| compound | symmetry | case | functional | remark | result | experimental value |
|---|---|---|---|---|---|---|
| RbCdSbBr5Cl | P1, triclinic | - | r²SCAN | - | compression modulus 13 GPa | - |
| Cs3Rb2CuSb2 | R-3m, rhombohedral | neutral V_Cs center (next to 4 Cs, 3 Cu, 4 Rb and 3 Sb), 32-atom cell | r²SCAN | - | mean outward NN displacement Δr around the defect -0.148 Å; maximum displacement of a host atom from its unrelaxed position 0.854 Å | - |
| Ca3Co2O6 | R-3c, rhombohedral | - | r²SCAN | - | cell parameter a 9.029 Å; cell length c 10.40 Å | a = 9.085, c = 10.389 Å (powder) |
| beta-InSe | P63/mmc, hexagonal | Ta_In center, 1 in 16 | r2SCAN+D3(BJ) | - | cell parameter a 4.017 Å; cell length c 16.95 Å; ⟨dNN⟩ (dopant site, 4-fold coordination) 2.583 Å; atomic volume change ΔΩ/Ω0 -0.665 % | - |
| In4GaAs4Sb | Cm, monoclinic | (010) surface, 6.5 Å film | r²SCAN | - | calculated band gap Eg 0.62 eV | - |
| Mo3ReS5Se3 | Cm, monoclinic | neutral V_S center (site 5 of 5), 24-atom cell | MS-PBEl | - | density of states within about 0.4 eV of the Fermi energy 0.362 states/eV per atom | - |
| TiVC | I-4m2 | - | r2SCAN+D3(BJ)-ATM | - | density of states within about 0.4 eV of the Fermi energy 0.571 states/eV per atom | - |
| YZnNiGe2 | I-4m2, tetragonal | (100) surface, 4.0 Å film | BEEF-vdW | doubtful | density of states within about 0.2 eV of the Fermi energy 0.405 states/eV per atom | - |
| Mg2ZnCdS4 | Cm, monoclinic | - | PBEsol | - | atomic volume 22.2 A^3/atom | - |
| Ta2Nb3VC3 | P3m1, trigonal | Ti_V center, 1 in 4 | r²SCAN | - | cell parameter a 3.097 Å; cell length c 14.72 Å; ⟨dNN⟩ (dopant site, 3-fold coordination) 2.146 Å; atomic volume change ΔΩ/Ω0 0.638 % | - |
| HfZrPd2Cu2In2 | P-4m2 | - | r²SCAN | - | density of states within about 0.4 eV of the Fermi energy 0.393 states/eV per atom; ΔH_mix relative to ZrPdCuIn (F-43m) and HfPdCuIn (F-43m) -1.033 meV/atom | - |
| Ta5VCrGa | Pmm2, orthorhombic | - | r²SCAN | doubtful | average bond length from Ta to its 14 closest atoms 2.962 Å | - |